Calculated properties

crystal  symmetry  case  measured  theory  remark  result
Sn7GeO16  Immm  (110) surface, ending in 4 O over Sn3Ge, from the bulk band edges  -  HSE06  -  electron affinity (EA) 6.37 eV
ZrCuGa  P63/mmc  (0001) surface, ending in Zr over CuGa  -  r2SCAN  -  workfunction 2.81 eV
delafossite AgInO2  R-3m  In on Ag's site, in equilibrium with the phases into which the crystal would decompose  -  r2SCAN with HSE06 band edges  further charges may be stable  ΔEf(q = +2) with the Fermi energy at the VBM 1.15 eV; ΔEf(q = +1) with the Fermi energy at the VBM 1.80 eV; ΔEf(q = 0) with the Fermi energy at the VBM 2.99 eV
SrMg₂Bi₂  No. 164  (0001) facet, top layer Mg, then Bi  -  r2SCAN+rVV10  -  surface LUMO depth below the bulk conduction band minimum 0.14 eV; directionally averaged tensile surface stress 0.3 N/m
Ag2RhCl6  R-3  -  -  r2SCAN+rVV10  -  m(Ag) 0.16 μ_B; m(Rh) 0.15 μ_B; m(Cl) 0.07 μ_B
Na₂SrMg(PO₄)₂  No. 15  (110) facet, top layer O (out of NaPO₂), then O, NaPO, NaPO (out of NaPO₂) and O, from the bulk band edges  -  r2SCAN  -  electron affinity (EA) 1.14 eV
SrGa2O4  P21/c  -  volume = 14.42 Å³/atom (diffraction)  r2SCAN  -  mean atomic volume 14.3 A^3/atom
ordered Hg₀.₇₅Cd₀.₂₅S  No. 121  -  -  r2SCAN+rVV10  -  formation energy per atom -0.34 eV per atom